First-principles data

[DFT-PBE] zirconium titanium oxide ZrTiO4 in P2/c, no. 13: E_form = -3.24 eV atom⁻¹ [experiment: ZrTiO4 (orthorhombic alpha-PbO2 type, disordered, Pbcn): formation enthalpy = -2015 kJ/mol (powder, 298 K, oxide-melt solution calorimetry with tabulated oxide enthalpies)]